compound; symmetry; case; functional; remark; computed band gap Eg [eV]; measured
Ba2In3Bi2(1 0 0) surface; No. 12; 11.5 Å thick; hybrid DFT (HSE06); -; 0.00; -
Cu2GeSTe2(1 0 0) surface; No. 44; 4.2 Å thick; hybrid DFT (HSE06); -; 1.64; -
Ca2Pd2Bi; -; film, in (100) orientation,, ~8 Å thick, indexed on the ordered crystal's axes, outermost Ca replaced by Mg; MS1; -; 0.00; -
TaPd6Cu5; -; (010) film, about 12 Å thick ({110} on the underlying tetragonal axes), with Au for the outermost Cu; DFT (PBEsol); -; 0.00; -
YNbIr2Sb2; Pmn21; -; hybrid DFT (HSE06); -; 1.25; -
Ti2Si(11-20) surface; No. 194; 8.8 Å thick; HISS; -; 0.00; -
Sn5HgSe6; C2/m; (010) surface, 6.3 Å film; HSEsol; -; 0.00; -
Ba3Al2O6; No. 139; -; r²SCAN0; -; 3.98; -
MgCdSSe; Cm; -; DFT (PBEsol); -; 1.56; -
Fe3InSn2; No. 65; -; hybrid DFT (HSE06); not the ground state; 0.00; -
Hf2Rh2Au(1 0 0) surface; No. 127; 3.7 Å thick; hybrid DFT (HSE06); -; 0.00; -
TaW5; C2/m; (100) surface, 9.5 Å film; HSE12s; -; 0.00; -
ErPdAsP; No. 129; -; hybrid DFT (HSE06); -; 0.00; -
Hf5Zr2N2; C2/m; (010) surface, 4.4 Å film; hybrid DFT (HSE06); -; 0.00; -
CeZn2Al2; No. 139; -; hybrid DFT (HSE06); -; 0.00; -
MgY2; P4/mmm; -; DFT (r2SCAN); -; 0.00; -
Au4In2SnSb; I4/mmm; -; hybrid DFT (HSE06); -; 0.00; -
RuRh2NiAl4; No. 38; -; vdW-DF-cx; -; 0.00; -
MgPt2Al(1 0 0) surface; No. 139; 10.2 Å thick; hybrid DFT (HSE06); -; 0.00; -
Mg3Pt2PdGa3; P-62m; (10-10) surface, 18.1 Å film; DFT (PBEsol); -; 0.00; -
MgTi2O4; No. 63; -; hybrid DFT (HSE06); -; 0.00; -
BaMg2AgZn(1 0 0) surface; No. 107; 4.6 Å thick; optB86b-vdW; -; 0.00; -
CrMnRuSb(1 1 0) surface; No. 216; 6.5 Å thick; DFT (r2SCAN); -; 0.00; -
ScZrRuCo(1 1 0) surface; No. 99; 6.7 Å thick; hybrid DFT (HSE06); -; 0.00; -
Ti3TaNb(1 1 0) surface; No. 12; 6.4 Å thick; BEEF-vdW; -; 0.00; -
Ba3Mg5ZnSb6; No. 157; -; hybrid DFT (HSE06); -; 1.26; -
BaPd2Sb2; No. 129; -; HSE12s; -; 0.00; -
RhNiP(10-10) surface; No. 189; 5.1 Å thick; PBEsol+DMFT; -; 0.00; -
BiAlTe3(0 0 1) surface; No. 11; 21.4 Å thick; DFT (LDA); doubtful: the gap is so narrow that the bands may be crossed or inverted; 0.04; -
InAlBP3(0 1 0) surface; No. 44; 3.7 Å thick; HSEsol; -; 1.68; -
Ba2MgZnGe2; No. 12; -; hybrid DFT (HSE06); -; 0.00; -
Pb2SeTe(1 1 0) surface; No. 31; 12.6 Å thick; hybrid DFT (HSE06); doubtful: the cells may differ in a second way, such as a distortion that only some of them made, so their differences needn't come from the stated change; 1.03; bulk PbSe0.5Te0.5 (alloy, Fm-3m): band gap 0.3 eV (300 K, optical gap)